Computed values

## Fe<sub>5</sub>Co<sub>2</sub>Pd<sub>2</sub>Ni (space group Amm2, no. 38), -2% uniaxial strain parallel to [100]
MACE-MPA-0 (machine-learned potential) results
atomic volume: 12.6 Å³ per atom

## α-Ti, under biaxial strain of +0.8% in the (0001) plane
MEAM (force field) results
atomic volume: 17.8 Å³ per atom
observed: unstrained Ti (P63/mmc): volume = 17.66 Å³/atom (diffraction)

## Ti7C3N4 (space group I4mm), at 1.5 GPa
DFT (PBEsol) results
atomic volume: 9.5 Å³ per atom

## CaLaRu<sub>2</sub>O<sub>6</sub> (space group Fm-3m, no. 225)
DFT (PBE) results
atomic volume: 12.3 Å³ per atom

## Hf<sub>3</sub>Zr<sub>2</sub>CN<sub>4</sub> (space group Immm, no. 71), under biaxial strain of +2.4% in the (001) plane
DFT (PBEsol) results
atomic volume: 12.1 Å³ per atom

## Sb<sub>2</sub>Se<sub>3</sub> (space group Pnma, no. 62)
PBE+D3 results
atomic volume: 28.2 Å³ per atom
observed: volume = 26.92 Å³/atom (diffraction)

## GeSi2O6 (space group C222), +0.5% uniaxial strain along [001]
DFT (PBE) results
atomic volume: 14.9 Å³ per atom

## Mg2LaTe3F (space group P-6m2), +2.4% biaxial strain in the (0001) plane
PET-MAD-S 1.6 (machine-learned potential) results
atomic volume: 26.4 Å³ per atom

## CaCu5-type LaCo<sub>5</sub>, under biaxial strain of -2% in the (0001) plane
SevenNet-l3i5 (machine-learned potential) results
atomic volume: 14.2 Å³ per atom
observed: unstrained LaCo5 (P6/mmm): volume = 14.96 Å³/atom (diffraction)

## SrO<sub>2</sub> (space group I4/mmm, no. 139)
PET-MAD-S 1.6+D3(BJ) (machine-learned potential) results
atomic volume: 13.8 Å³ per atom
observed: volume = 13.76 Å³/atom (diffraction)

## Hf3Zr2N5 (space group Immm), +1% biaxial strain in the (100) plane
DFT (r2SCAN) results
atomic volume: 11.9 Å³ per atom

## Ni<sub>2</sub>GeSi (space group Pmn2<sub>1</sub>, no. 31), under biaxial strain of +1% in the (010) plane
PET-OMat-S (machine-learned potential) results
atomic volume: 13.0 Å³ per atom

## BaEuZr<sub>2</sub>O<sub>6</sub> (space group P4/mmm, no. 123)
DFT (PBEsol) results
atomic volume: 14.4 Å³ per atom

## In<sub>2</sub>PSb (space group R3m, no. 160)
revPBE+D3(BJ) results
atomic volume: 29.9 Å³ per atom

## Sn7Ge (space group P-43m), +0.75% biaxial strain in the (110) plane
DFT (PBE) results
atomic volume: 35.5 Å³ per atom

## CuInCl<sub>4</sub> (space group Cmmm, no. 65), under 6 GPa
DFT (PBEsol) results
atomic volume: 20.0 Å³ per atom

## BaSrHf₂O₆ (space group P4/mmm, No. 123), -2% strain applied along the [010] axis
DFT (r2SCAN) results
atomic volume: 14.1 Å³ per atom

## ZrVC<sub>2</sub> (space group P4/mmm, no. 123)
DFT (r2SCAN) results
atomic volume: 11.1 Å³ per atom

## NaBiS<sub>2</sub> (space group P4/mmm, no. 123), under 2 GPa
SevenNet-l3i5 (machine-learned potential) results
atomic volume: 22.5 Å³ per atom

## Sn<sub>3</sub>As<sub>4</sub> (space group I-43d, no. 220)
PET-MAD-S 1.6 (machine-learned potential) results
atomic volume: 27.9 Å³ per atom

## Cu<sub>2</sub>ScAlO<sub>4</sub> (space group C2/m, no. 12), +1% uniaxial strain parallel to [010]
DFT (PBEsol) results
atomic volume: 11.4 Å³ per atom

## rock-salt PbSe (space group Fm-3m, no. 225), under biaxial strain of -1.6% in the (001) plane
DFT (PBE) results
atomic volume: 29.1 Å³ per atom
observed: unstrained PbSe (Fm-3m): volume = 28.45 Å³/atom (120 K, diffraction)

## CsNbWO<sub>6</sub> (space group Imma, no. 74)
PET-OMat-S (machine-learned potential) results
atomic volume: 16.4 Å³ per atom

## Nb<sub>2</sub>CN (space group C2/m, no. 12), +3% uniaxial strain parallel to [100]
PET-MAD-S 1.6 (machine-learned potential) results
atomic volume: 11.4 Å³ per atom